3R-MoSSe, 2D sheet, number of layers: 3 by DFT (r2SCAN) (remark: doubtful) => ionization energy 5.97 eV
3R-WS2 (space group R3m), sheet, 4 layers by PBE+D3(BJ) (remark: doubtful) => ionization energy 4.90 eV; vs experimental value: WS2 (R3m): ionisation energy = 5.74 eV (film, 1 layer)
Bi₂BrI₃Cl₂, 2D sheet by HSE06@PBE (remark: doubtful) => ionization energy 7.34 eV
Bi₂Sb₂SeTe₅, neutral Te vacancy (next to 2 Bi and 1 Sb) in a sheet, 20 atoms per supercell by hybrid DFT (HSE06) (remark: doubtful) => ionization energy 4.90 eV